Simulation summary

Formula & Symmetry & System & Functional & Maximum local spin moment [μ_B] & measured \\
\hline
rutile-type manganese(II) fluoride & - & - & PBE+U & 4.693 & ordered moment = 5 μB (rutile, for Mn) \\
BiFeO3 & R3m & - & DFT-LDA & 3.678 & BiFeO3 (rhombohedrally distorted perovskite, R3c): ordered moment = 4.11 μB (single crystal, for Fe) \\
τ-B6Co21Hf2 & - & - & GGA-PBE & 1.630 & - \\
vanadium tin sulfide VSnS4 & #156 & - & PBE+D3(BJ) & 1.066 & - \\
strontium gadolinium indium oxide Sr6Gd2In4O15 & #5 & - & PBE+U & 6.840 & - \\
molybdenum manganese ruthenium boride Mo5MnRu10B4 & #83 & - & GGA-PBE & 3.230 & - \\
Cr2F5 & C2/c & - & DFT-LDA & 3.552 & ordered moment = 2.66 μB (for Cr, 2 K, neutron powder diffraction) \\
NiSnO2Cl2 & - & sheet & PBE+U & 1.731 & - \\